Calculated properties

Crystal; Space group; Case; Theory; Remark; Cell volume per atom [Å³ per atom]; experiment
BiGa2Se4; P4/nnc, no. 126; -; r²SCAN; -; 28.0; -
AlTi; R-3m, no. 166; -; MACE-MPA-0 (machine-learned potential); -; 16.6; -
NbO8SiZr2; I-4, no. 82; -; SevenNet-0 (machine-learned potential); -; 11.0; -
ordered Cd0.75Zn0.25S; P-43m, no. 215; -; PBE; -; 24.5; -
ScPO4; I-4; +0.8% biaxial strain in the (001) plane; PBE; -; 22.1; unstrained ScPO4 (I41/amd): volume = 10.43 Å³/atom (diffraction)
Li3SbO4; I4/mmm; -; PBE; -; 9.9; Li3SbO4 (P2/c): volume = 9.49 Å³/atom (293 K, diffraction)
LiInC12; P6/mmm; -; PBE; doubtful; 13.9; -
CdGa; Pnma, no. 62; -; PET-OMAD-S (machine-learned potential); -; 20.4; -
As3GaIn2; I-4m2, no. 119; +2.4% (001) biaxial strain; PBEsol; -; 26.9; -
F3Lu; P-3m1, no. 164; +1.2% (0001) biaxial strain; PBE; -; 14.1; -
C4Cr5Sr2; C2/m, no. 12; -; PBE; -; 12.7; -
ordered AlP0.25As0.75; P-4m2, no. 115; -; PBE+D3(BJ); -; 22.2; -